According to DFT (r2SCAN), V<sub>5</sub>TiC<sub>4</sub>N<sub>2</sub> (space group C2) has a density of 5.827 g/cm³, a mean distance to the nearest neighbour of 2.027 Å, a lattice constant a of 5.089 Å, a lattice constant b of 8.835 Å, a lattice constant c of 5.091 Å and a β of the conventional cell of 109.5 °.

At the hybrid DFT (HSE06) level, VZr<sub>2</sub>HfN<sub>4</sub> (space group P2/m) (constrained to the HfZr<sub>2</sub>TaN<sub>4</sub> lattice) shows a density of states within about 0.2 eV of the Fermi level of 0.186 states/eV per atom, a spin polarisation near the Fermi level of -31.22 % and a largest spin moment on one atom of 2.064 μB.

According to hybrid DFT (HSE06), enargite Cu<sub>3</sub>AsS<sub>4</sub> (ε<sub>biax</sub> = +1% in the (100) plane) (remark: doubtful: the result may owe much to the strain of another method's geometry) has a theoretical smallest direct gap of 0.940 eV. In experiments on unstrained Cu3AsS4 (Pmn21), the smallest direct gap is 1.44 eV (optical and photocurrent spectra).

According to DFT (r2SCAN), WKCs<sub>2</sub>F<sub>6</sub> (space group Fm-3m) has a volume of 19.4 Å³ per atom.

According to r2SCAN+rVV10, Al<sub>3</sub>CuAg<sub>2</sub> (space group Cmmm) (constrained to the Ru<sub>2</sub>CuAl<sub>3</sub> lattice) has a density of states within about 0.2 eV of the Fermi level of 0.253 states/eV per atom.

At the r2SCAN+rVV10 level, Ga<sub>5</sub>InAs<sub>6</sub> (space group P31m) (+3% axial strain along [11-20] at fixed cross-section) shows a theoretical band gap of 0.35 eV.

According to DFT (PBEsol), CuAg<sub>2</sub>Nb (space group P4/mmm) (remark: without LO-TO splitting) has a highest zone-center phonon frequency of 204 cm⁻¹.

At the DFT (PBEsol) level, Zn<sub>5</sub>CdO<sub>6</sub> (space group P31m) shows a formation energy of -1.39 eV per atom.